First-principles data

YPtBi (F-43m) by DFT-LDA => aggregate compressional wave velocity VP 3.883 km s⁻¹, transverse sound velocity vt of the polycrystalline aggregate 2.059 km s⁻¹, Debye temperature derived from elastic moduli 237.2 K [experiment: Debye temperature 222 K (single crystal, calorimetric, relaxation calorimetry)]